DFT results

PET-OMat-S (machine-learned potential) predicts that indium gallium nitride (InGa2N3) [Cmc2_1, no. 36] has an average volume per atom of 13.0 Å^3/atom.
DFT-PBE gives ordered InSb0.25As0.75 [I-42m, no. 121] an average volume per atom of 24.7 Å^3/atom.
DFT (LDA) gives thenardite (Na2SO4) a heat of formation of -2.13 eV atom⁻¹. In the lab, Na2SO4 (Fddd) shows a formation enthalpy of -1384.5 kJ/mol (298 K).
PET-MAD-S 1.6 (machine-learned potential) predicts that the (11-20) face of rubidium scandium oxide (RbScO2) [R-3m, no. 166] (8.0 Å thick layer) has a γ_surf of 0.94 J/m2.
PBE+D3(BJ) predicts that a free-standing 2D crystal of ZrSSe [P3m1, no. 156] (2-layer stack) has a CBM depth below vacuum of 5.25 eV.
DFT-PBEsol gives the (110) face of B2 BeNi (5.5 Å thick layer) a mean nearest-neighbor separation of 2.212 Å, a geometric slab thickness excluding atomic radii of 3.669 Å and a shortest nearest-neighbor distance of 2.185 Å.
DFT-r2SCAN predicts that lutetium thallium selenide (LuTlSe2) [R-3m, no. 166] has an a-axis length of 4.083 Å and a unit-cell edge length c of 23.28 Å. Experiment gives it a = 4.066, c = 23.177 Å (powder XRD).
HSE06@PBE gives a free-standing 2D crystal of ZnGeBr6 [R3, no. 146] (thickness 1 layer) an ionization potential (IP) of 7.75 eV.
PET-OMat-S+D3(BJ) (machine-learned potential) predicts that CsRb3I2Br2 [I4/mmm, no. 139] has an average volume per atom of 47.7 Å^3/atom.
DFT-PBE predicts that a neutral Ti vacancy in TiFe [Pm-3m] (32-atom cell, Ti-rich) has a defect formation enthalpy ΔHf of 3.83 eV.
r2SCAN+D3(BJ) gives WSSe [P-6m2, no. 187] an a-axis length of 3.230 Å and a unit-cell edge length c of 25.50 Å.
DFT-PBEsol predicts that tantalum vanadium carbide (TaV2C3) [P-62c, no. 190] has a density of 8.885 g/cc, a mean nearest-neighbor separation of 2.142 Å, an a-axis length of 5.019 Å, a unit-cell edge length c of 5.464 Å and an average distance d_avg from Ta to the 6 nearest atoms of 2.178 Å.
DFT-PBE predicts that ordered Sn0.0625Si0.3125Ge0.625 [Imm2, no. 44] has a heat of formation of 0.05 eV atom⁻¹.
DFT-r2SCAN predicts that the (100) face of lanthanum iron silicide (LaFeSi) [P4/nmm, no. 129] (12.1 Å thick layer) (remark: doubtful) has an electronic DOS in a window of about ±0.2 eV centered on the Fermi energy of 0.972 states/eV per atom.
PBE+D3(BJ) predicts that ZrTe2 [P-3m1] (under -0.75% of biaxial strain in the (0001) plane) has an a-axis length of 3.846 Å and a unit-cell edge length c of 6.565 Å. As measured, unstrained ZrTe2 (hexagonal, P-3m1) has a = 3.952, c = 6.66 Å.
DFT-PBE gives the (010) face of GeSi4C [Cm, no. 8] (5.4 Å thick layer) an ionization potential (IP) of 4.95 eV.